Q: What does PBE give for the Ni-Ga compound NiGa₄ (I4/mmm, #139)?
A: The energy of formation is -0.16 eV/atom.

Task: estimate the PBE result for rubidium platinum sulfide (Rb₂PtS₂) (Immm, #71) (uniaxial strain ε = -2.4% along [100]) (remark: without LO-TO splitting).
Answer: top optical phonon 336 cm-1

Experiment gives ZnSe (P63mc) a volume of 22.39 Å³/atom (diffraction).
Q: What does PBE+D3(BJ) give for wurtzite zinc(II) selenide?
A: The volume is 22.6 Å³/atom.

Q: What does SCAN give for HfTa3C2N2 (P3m1) (-2.4% uniaxial strain along [0001])?
A: The density of states within about 0.2 eV of the Fermi level is 0.359 states/eV per atom.

Q: What does PBEsol give for HfTiO₄ (hafnium titanate) (P4̄m2, #115) (fixed HfSnO₄ cell) (remark: doubtful)?
A: The mean electron mass is 1.10 m_e.

In the lab, PdMg (Pm-3m) shows a volume of 15.78 Å³/atom (diffraction).
Task: estimate the EAM (force field) result for CsCl-type PdMg (Pm3̄m, #221).
Answer: volume 18.0 Å³/atom

Task: estimate the SevenNet-l3i5 (machine-learned potential) result for the Au-Ag-In compound Au₂AgIn (P3m1, #156).
Answer: elastic constant C44 14.18 GPa and Poisson's ratio (Hill average) 0.468

Task: estimate the LDA result for Fe3Co (Cmmm) (+1.5% uniaxial strain along [001]).
Answer: volume 10.5 Å³/atom

Task: estimate the PBE result for an ultrathin sheet of Nb₃Se₂S₄.
Answer: mean distance to the nearest neighbour 2.510 Å, height between the outermost atoms 3.485 Å, lattice constant a 5.867 Å and mean distance from the Nb site to its 6 nearest neighbours 2.528 Å

Q: What does PBEsol give for silver tin antimonide (AgSn₂Sb₂) (P3̄m1, #164) (at p = 2 GPa)?
A: The volume is 23.7 Å³/atom.

Task: estimate the revTPSS result for gamma′-NiFe₃N (uniaxial strain ε = +1.5% along [110]).
Answer: density of states at the Fermi level 0.803 states/eV per atom, spin polarisation near the Fermi level -65.17 % and largest spin moment on one atom 2.426 μB

Q: What does Stillinger-Weber (force field) give for Cd₆Se₅Te (Cm, #8) (+0.75% (010) biaxial strain)?
A: The energy relative to the unstrained cell is 1.004 meV/atom and the mean in-plane stress, positive in tension is 0.745 GPa.